Calculations on TiTaZn$_{2}$ in P4/mmm with SCAN+rVV10 yield a density of states within about 0.2 eV of the Fermi level of 0.423 states/eV per atom, a mean Fermi velocity of 5.887 10⁵ m/s, a spin polarisation near the Fermi level of 8.73 % and a largest spin moment on one atom of 0.749 μB. With DFT-r2SCAN, we obtain for ScHf3N4 in Pm-3m a volume of 11.5 Å³ per atom. Calculations on K$_{2}$HgPbO$_{4}$ in P2/m with DFT-PBEsol yield a volume of 15.8 Å³ per atom. Calculations on Ag$_{2}$HgSiSSe$_{3}$ in Cm with TPSS (remark: doubtful: the gap is so narrow that the bands may be inverted) yield a hole mass (harmonic mean over directions) of 0.715 m_e. Calculations on SnCdS$_{2}$ in R$\bar{3}$m with MACE-MPA-0 (machine-learned potential) yield a formation energy of -0.45 eV per atom. Calculations on La$_{3}$NiAg$_{2}$ in P4/mmm with DFT-PBEsol yield a bulk modulus of 61 GPa. Calculations on CuCdAlS3 in Cm with SOGGA yield a formation energy of -0.69 eV per atom. Calculations on BaMgPO$_{4}$F in C2/c with DFT-HSE06 yield a theoretical smallest direct gap of 7.116 eV, a shear modulus (Hill average) of 32.93 GPa, a Young's modulus (Hill average) of 87.59 GPa, a Poisson's ratio (Hill average) of 0.330, a longitudinal speed of sound in a polycrystal of 5.514 km/s and a transverse speed of sound in a polycrystal of 2.779 km/s. With DFT-r2SCAN, we obtain for Cd$_{2}$ZrN$_{2}$ in P$\bar{3}$m1 a density of 7.720 g/cm³, a mean distance to the nearest neighbour of 2.334 Å, a lattice constant a of 3.308 Å, a lattice constant c of 7.807 Å and a mean distance from the Cd site to its 3 nearest neighbours of 2.489 Å. With AFQMC, we obtain for Ag3As in Pm-3m a cohesive energy of 2.480 eV/atom. Calculations on Pt$_{3}$Cd in Cmmm with DFT-HSE06 yield a formation energy of -0.28 eV per atom. Calculations on SrCaBi$_{4}$O$_{8}$ in Cm (under biaxial strain of +2.4% in the (100) plane) with rVV10 yield an energy relative to the unstrained cell of 5.279 meV/atom and a mean in-plane stress, positive in tension of 1.947 GPa. Calculations on Al$_{3}$Ge in Pm$\bar{3}$m with r2SCAN+D3(BJ) (remark: doubtful) yield a mean Fermi velocity of 10.60 10⁵ m/s. With DFT (LDA), we obtain for BiAlSb$_{2}$S$_{6}$ in R3m a volume of 21.8 Å³ per atom. Calculations on Ta$_{2}$HfB$_{6}$ in P6/mmm (at the lattice parameters of Ta$_{2}$NbB$_{6}$) with DFT-PBEsol yield a resistivity at 300 K of 6.5 μΩ cm. Calculations on Ba$_{2}$LaTaO$_{6}$ in R$\bar{3}$ (+0.8% uniaxial strain parallel to [1$\bar{1}$00]) with ωB97X (remark: doubtful: the cells may differ in a second way, such as a distortion that only some of them made, so their differences needn't come from the stated change) yield a theoretical smallest direct gap of 10.31 eV. With DFT-PBEsol, we obtain for SrPdSn$_{2}$Si in I4mm a density of states within about 0.2 eV of the Fermi level of 0.311 states/eV per atom, a shear modulus (Hill average) of 29.57 GPa, a Young's modulus (Hill average) of 78.29 GPa, an elastic constant C11 of 102.2 GPa, an elastic constant C12 of 55.29 GPa and an elastic constant C13 of 60.29 GPa. With r2SCAN-L, we obtain for MnRhPtGa in F$\bar{4}$3m (at the lattice parameters of MnRhPtAl) a density of states within about 0.2 eV of the Fermi level of 0.416 states/eV per atom, a mean Fermi velocity of 5.281 10⁵ m/s, a spin polarisation near the Fermi level of 3.54 % and a largest spin moment on one atom of 3.849 μB. With DFT-r2SCAN, we obtain for Ti$_{2}$AgAl$_{3}$ in Cmmm (under biaxial strain of -0.75% in the (010) plane) a volume of 15.9 Å³ per atom. With DFT-PBEsol, we obtain for Pb$_{4}$CdSTe$_{4}$ in R$\bar{3}$m (under biaxial strain of +0.8% in the (0001) plane) a lowest optical phonon at the zone centre (negative if imaginary) of 31.85 cm⁻¹. With DFT-r2SCAN, we obtain for BaMgPt$_{2}$O$_{6}$ in Amm2 a volume of 12.3 Å³ per atom. With DFT-PBEsol, we obtain for MoMn$_{4}$ in I4/m a formation energy of 0.12 eV per atom. With DFT (LDA), we obtain for Cu$_{2}$AgZn in P4mm (remark: doubtful: it relaxed to a cell whose proportions differ from the given one's by over 8%) a volume of 12.6 Å³ per atom. Calculations on Ca$_{2}$ZrTiO$_{6}$ in C2/m (at the lattice parameters of Sr$_{2}$ZrTiO$_{6}$) with r2SCAN0 yield a theoretical smallest direct gap of 5.344 eV. With DFT-PBEsol, we obtain for Y$_{4}$Al$_{2}$O in I4/mmm a density of 4.340 g/cm³, a mean distance to the nearest neighbour of 2.617 Å, a lattice constant a of 4.542 Å, a lattice constant c of 15.79 Å and a mean distance from the Al site to its 9 nearest neighbours of 3.176 Å. Calculations on KTaF$_{6}$ in Fm$\bar{3}$m with PET-MAD-S 1.6+D3(BJ) (machine-learned potential) (remark: without LO-TO splitting) yield a highest zone-center phonon frequency of 687 cm⁻¹. Calculations on TiNbMo in Imma with vdW-DF-C09 (remark: doubtful: it includes the strain energy of another functional's geometry) yield a formation energy of 0.11 eV per atom. Calculations on HfTaAl in Ima2 with DFT-r2SCAN yield an electron-phonon coupling constant λ of 0.503 and an electrons' mean free path at 300 K of 5.195 nm. With MS2, we obtain for ZrPdAuSn in F$\bar{4}$3m a density of states within about 0.2 eV of the Fermi level of 0.371 states/eV per atom and a mean Fermi velocity of 6.552 10⁵ m/s. With DFT (LDA), we obtain for AgAlGeSe$_{4}$ in I$\bar{4}$ a hole mass (harmonic mean over directions) of 0.271 m_e. With DFT-r2SCAN, we obtain for CuAlSe$_{2}$ in P4$_{2}$/m a volume of 26.4 Å³ per atom. Measurements on CuAlSe2 (I-42d) find a volume of 21.54 Å³/atom (diffraction). With DFT (LDA), we obtain for Ni6BiSb in Cmmm a volume of 12.6 Å³ per atom.